First-principles data

Formula & Space group & Case & Theory & Remark & Total magnetic moment per atom [μ_B/atom] & measured \\
\hline
Cu2Cr & I4/mmm, #139 & - & DFT (r2SCAN) & - & 0.00 & - \\
BiRh3Mn2 & P-3m1, #164 & - & TM & - & 1.63 & - \\
K2H4CoS2O10 & P-1, #2 & - & N12 & - & 0.16 & - \\
FeTlH6 & R-3, #148 & - & DFT-LDA & not the ground state & 0.22 & - \\
BiNiPd6 & P4/mmm, #123 & - & hybrid DFT (HSE06) & - & 0.28 & - \\
Al2MnFe & P4/mmm, #123 & - & DFT (r2SCAN) & doubtful: it relaxed to a cell whose proportions differ from the given one's by over 8% & 1.36 & Al2MnFe (alloy, Pm-3m): saturation moment per atom = 0.44 μB (2 K, SQUID) \\
Ga4Ti2Er & I4/mmm, #139 & under biaxial strain of +1.5% in the (001) plane, other dimensions fixed & DFT (PBEsol) & - & 0.37 & unstrained Ga4Ti2Er (I4/mmm): saturation moment per atom = 1.286 μB (magnetisation) \\
Ni5Ag2 & I4/mmm, #139 & - & DFT (PBEsol) & - & 0.38 & - \\